- hexagonal ZrAgZn [#187]: LDA mean atomic volume 16.6 Å^3/atom
- CaAu5 [P6/mmm]: PET-OMAD-S (machine-learned potential) E$_{form}$ -0.40 eV/atom
- cubic perovskite BaCrO$_{3}$ [#221]: r²SCAN-L (remark: not the ground state) total magnetic moment per atom 0.40 Bohr magnetons per atom
- RhIrNi2Al4 [Pmm2]: AM05 E$_{form}$ -0.83 eV/atom
- orthorhombic ordered Mg$_{0.5}$Hg$_{0.5}$S [#31]: PET-OMAD-S (machine-learned potential) bulk elastic modulus 57 GPa
- rhombohedral CsI$_{2}$Cl [#166]: r²SCAN highest zone-center phonon frequency of the computed cell 182.9 cm-1, ΔE$_{mix}$ vs. R$\bar{3}$m CsCl$_{3}$ and R$\bar{3}$m CsI$_{3}$ 117.0 meV/atom
- CsHgBiF6 [P3]: GW (G0W0 from HSE06) calculated E$_{g}$ (direct) 6.025 eV
- CdMg2PbSSe2Te [P1, no. 1]: r²SCAN total (electronic + ionic) dielectric constant 10.4
- tetragonal Ti$_{2}$Ni [#140], lattice fixed to that of Hf$_{2}$Ni: SCAN+rVV10 density of electronic states g(E) within roughly 0.2 eV on either side of the Fermi level 1.800 states/eV per atom
- half-Heusler TiCoSb, -1% axial strain in the [110] direction: PET-OMAD-S (machine-learned potential) mean atomic volume 16.3 Å^3/atom
- tetragonal MgScSi$_{2}$ [#123], lattice fixed to that of MgScGe$_{2}$: HSE06 density of electronic states g(E) within roughly 0.2 eV on either side of the Fermi level 0.402 states/eV per atom
- hexagonal ordered ScTe$_{0.5}$S$_{0.5}$ [#194]: PBEsol (remark: without LO-TO splitting) highest phonon wavenumber at q = 0 (without LO–TO splitting) 356 cm-1
- monoclinic TlNbOBr$_{4}$ [#5], strained +1.8% in shear between [010] and [100]: r²SCAN+rVV10 ⟨d$_{NN}$⟩ 2.438 Å, min. Nb–1NN distance 1.767 Å, d$_{max}$ from Nb to its first coordination shell 1.767 Å
- β-V2O5 [P21/m], -1.2% biaxial strain in the (001) plane: r²SCAN+D3(BJ) d$_{max}$ from O to its first coordination shell 1.860 Å, ε$_{zz}$ (z normal to the (001) plane) 1.574 %
- 3R-LaCuO$_{2}$, -1.2% (0001) biaxial strain: r²SCAN mean atomic volume 17.8 Å^3/atom; vs experimental value: unstrained LaCuO2 (R-3m): volume 18.10 Å³/atom (diffraction)
- rhombohedral ordered Cd$_{0.5}$Hg$_{0.5}$Se$_{0.5}$Te$_{0.5}$ [#160], +3% (0001) biaxial strain: Stillinger-Weber (force field) (remark: without LO-TO splitting) highest phonon wavenumber at q = 0 (without LO–TO splitting) 230 cm-1